tetragonal Ba2RhCu3Sb4 (space group P-4m2) by r2SCAN -> volume per atom 23.6 Å3/atom
Tl(HF)2(AsF6)F2 (space group P21/c) by r2SCAN+rVV10 -> volume per atom 11.8 Å3/atom [experimental value: volume 12.52 Å³/atom (200 K, diffraction)]
triclinic Y5Cu3 (space group P-1) by r2SCAN -> volume per atom 25.0 Å3/atom
monoclinic Tl3CrSn2Te6 (space group C2/m) by r2SCAN+rVV10 -> volume per atom 31.0 Å3/atom
LiBa2Ag3Sb4 (space group P-4m2) by r2SCAN+rVV10 -> volume per atom 26.7 Å3/atom
rhombohedral K4RhIr3Se8 (space group R-3m) by r2SCAN -> volume per atom 22.9 Å3/atom
orthorhombic Ba5RhBi2 (space group Pbam) by r2SCAN+rVV10 -> volume per atom 39.6 Å3/atom
cubic Ca2AuBi (space group Fm-3m) by r2SCAN+rVV10 -> volume per atom 26.7 Å3/atom